First-principles data

Cd5 S4 Se2 Zn1 (P3m1, No. 156), neutral S vacancy defect (Vac_S) (site 4 of 4), 36-atom cell, from the pure elements; HSE06 (remark: doubtful: it includes the strain energy of another functional's geometry); formation energy E_f 2.90 eV
Cd1 Cl4 Cu1 H8 O4 (P-1, No. 2), neutral H vacancy defect (Vac_H) (site 3 of 4), 36-atom cell; PBEsol+DMFT; largest persistent d-electron local moment in the paramagnet 0.886 μ_B; max. d-shell μ_inst 0.951 μ_B
Cd3 Ga2 Hf1 O8 (Cm, No. 8), neutral antisite Hf on the Cd sublattice (Hf_Cd) (site 3 of 3), 28-atom cell; PBEsol; theoretical max. energy gap near EF 0.969 eV; theoretical energy gap between occupied and unoccupied states 0.216 eV
Ni4 Pd1 V1 (F-43m, No. 216), Au-on-Pd substitution (Au_Pd), 1 in 4; PBEsol; energy of substitution 0.21 eV
Al2 Cs2 P2 S1 (C2/m, No. 12), neutral antisite P on the S sublattice (P_S), 35-atom cell; PBEsol; total spin magnetic moment of the cell 1 μ_B; maximum local spin moment 0.389 μ_B
Al1 Co1 La1 (Pbcm, No. 57), Rh-on-Co substitution (Rh_Co), 1 in 8; r2SCAN; energy of substitution -1.69 eV
PtZn (Pmmn); PBEsol; average volume per atom 14.3 Å³ per atom; vs measured: PtZn (P4/mmm): volume 14.40 Å³/atom (diffraction)
Co2 Mn1 Sn1 (P4/mmm, No. 123), neutral Mn vacancy defect (Vac_Mn), 32-atom cell, from the pure elements; r2SCAN; formation energy E_f 3.11 eV
hcp cobalt (0001) (P63/mmc, No. 194), 13.9 Å film; r2SCAN; surface energy per unit area 2.26 J/m^2; vs measured: Co (β (HCP), P63/mmc): mean surface energy 2.1 J/m²
C1 Fe3 Mg1 (Pm-3m, No. 221), neutral Mg vacancy defect (Vac_Mg), 35-atom cell, from the pure elements; MS1 (remark: doubtful: it includes the strain energy of another functional's geometry); formation energy E_f 2.20 eV
Br1 Ga1 S1 (Pmn21, No. 31); r²SCAN+D3(BJ); heat of formation -1.03 eV/atom
Au2 Ga1 Sc1 Zn2 (11-20) (P-3m1, No. 164), 4.5 Å film; r2SCAN; surface energy per unit area 0.99 J/m^2
As2 B5 P2 Sb1 (R3m, No. 160), Bi-on-As substitution (Bi_As) (site 2 of 2), 1 in 6; r2SCAN; unit cell dimension a 3.417 Å; unit-cell parameter c 41.91 Å; mean distance between the dopant and its 4 nearest neighbours 2.282 Å; ΔV/V (per-atom volumes) 2.854 %
Ca1 Ge1 Sr1 (10-10) (P-62m, No. 189), 13.9 Å film; HSE06; theoretical electronic band gap 0.00 eV
wolframite-type gallium tantalate (010), 11.2 Å film; r2SCAN; theoretical electronic band gap 3.71 eV; vs measured: bulk GaTaO4 (P2/c): band gap 4.61 eV (powder, diffuse reflectance)
Co4 Fe1 (0001) (P-3m1, No. 164), 20.2 Å film; PBEsol; mean density of states in a window of roughly ±0.2 eV centred on EF 1.116 states/eV per atom; spin polarisation in the vicinity of the Fermi level -36.51 %; maximum local spin moment 2.137 μ_B
iron digermanide (I4/mcm, No. 140), Na-on-Ge substitution (Na_Ge), 1 in 16; PBEsol; mean density of states in a window of roughly ±0.4 eV centred on EF 0.545 states/eV per atom; spin polarisation in the vicinity of the Fermi level -27.98 %; total spin magnetic moment of the cell 9.153 μ_B; maximum local spin moment 1.376 μ_B
MgZn2F6 (P-31m), (10-10) surface, 4.4 Å film; HSE06; EA 2.70 eV
Cu2 Ge1 Hg1 S2 Se2 (110) (Fmm2, No. 42), 14.0 Å film; HSE12; theoretical minimum direct band gap 0.886 eV
BaVRuO6 (P312), (11-20) surface, 7.7 Å film; r²SCAN+D3(BJ)-ATM (remark: not the ground state); maximum local spin moment 1.219 μ_B
Heusler MnFe2Si, Mo-on-Mn substitution (Mo_Mn), 1 in 8; PBEsol; mean density of states in a window of roughly ±0.4 eV centred on EF 0.793 states/eV per atom; spin polarisation in the vicinity of the Fermi level 80.39 %; total spin magnetic moment of the cell 22.96 μ_B; maximum local spin moment 2.462 μ_B
huanzalaite (magnesium tungstate), Re-on-Mg substitution (Re_Mg), 1 in 4; r2SCAN; energy of substitution 6.69 eV
ScHfSn, (100) film, about 8 Å thick ({110} on the underlying tetragonal axes); LDA; electron work function 3.99 eV
La3 P1 Se2 (001) (Immm, No. 71), 12.8 Å film; PET-OMat-S (machine-learned potential); surface energy per unit area 0.67 J/m^2